Calculated properties

We ran DFT-PBEsol on TaW<sub>2</sub>MoN<sub>4</sub> (No. 156) (+2.4% equibiaxial strain in (0001), other strain components zero) and found that its theoretical E<sub>g</sub> is 0.0 eV. When K<sub>2</sub>InGaCl<sub>6</sub> (No. 225) (in the unit cell of K<sub>2</sub>AuGaCl<sub>6</sub>) is calculated with r2SCAN+D3(BJ) (remark: doubtful: so small a gap may close between the k-points), the theoretical E<sub>g</sub> is 0.0 eV. When Ga3PAsSb (P3m1) is calculated with SevenNet-l3i5 (machine-learned potential), the lowest q = 0 optical phonon frequency ν<sub>opt</sub> (minus sign if imaginary) is 51.13 cm⁻¹. When MgFeF<sub>4</sub> (No. 65) (under uniaxial strain of -2.25% in the [001] direction, other dimensions fixed) is calculated with PET-OMat-S (machine-learned potential) (remark: without LO-TO splitting), the top zone-centre optical mode is 497 cm⁻¹. We ran DFT-PBE on Sn<sub>2</sub>Hg<sub>3</sub>Zn<sub>3</sub>S<sub>8</sub> (No. 156) and found that its mass density is 5.213 g/cm³, its mean NN distance is 2.491 Å, its lattice constant a is 4.031 Å, its lattice constant c is 29.25 Å and its average distance from the Sn site to its 4 nearest neighbors is 2.839 Å. When Sn<sub>2</sub>SiGeO<sub>8</sub> (No. 65) (external pressure of 4 GPa) is calculated with DFT (LDA), the m<sub>e</sub>* is 0.23 m_e. When ordered AlP<sub>0.75</sub>As<sub>0.25</sub> (No. 8) (uniaxially strained by -3.6% along [010]) is calculated with DFT-PBE, the m<sub>e</sub>* is 0.33 m_e. When SrSn<sub>2</sub>As<sub>2</sub> (No. 166) ((0001) in-plane biaxial strain of +0.8%) is calculated with revPBE+D3(BJ), the volume is 27 Å^3/atom. Experimentally, unstrained SrSn2As2 (R-3m) has a volume of 27.27 Å³/atom (diffraction). When In<sub>3</sub>Ga<sub>2</sub>AlN<sub>6</sub> (No. 156) (uniaxially strained by -1.5% along [11-20]) is calculated with PET-OMat-S (machine-learned potential), the strain energy per atom is 1.885 meV/atom and the σ<sub>uniaxial</sub> (tensile > 0) is -2.977 GPa. We ran GW (G0W0@LDA) on marcasite-type RuP<sub>2</sub> (No. 58) (remark: doubtful: the step to a band edge, which was taken from another method's bands, may not hold here) and found that its theoretical E<sub>g</sub> is 0.7 eV. In the lab, RuP2 (Pnnm) shows an optical gap of 0.8 eV (298 K). We ran PBE+U on Ni<sub>5</sub>AgF<sub>12</sub> (No. 65) and found that its lattice constant a is 6.697 Å, its cell parameter along the b axis is 6.726 Å and its lattice constant c is 9.638 Å. We ran MACE-MPA-0 (machine-learned potential) on Hf<sub>2</sub>Ta<sub>3</sub>WC<sub>6</sub> (No. 8) and found that its bulk modulus is 347 GPa. When TaNbN (No. 129) is calculated with DFT-PBEsol, the theoretical E<sub>g</sub> is 0.0 eV. When AgSbS<sub>2</sub> (No. 166) is calculated with DFT-PBE, the mass density is 5.665 g/cm³, the mean NN distance is 2.780 Å, the lattice constant a is 3.965 Å, the lattice constant c is 18.97 Å and the average distance from the Ag site to its 4 nearest neighbors is 2.778 Å. Measurements on AgSbS2 (miargyrite, C2/c) find a density of 5.26 g/cm³. When Ta3CN2 (P63/mmc) is calculated with DFT-PBEsol, the theoretical E<sub>g</sub> is 0.0 eV. When SnGe<sub>2</sub>O<sub>6</sub> (No. 5) is calculated with MACE-MPA-0 (machine-learned potential), the volume is 16 Å^3/atom.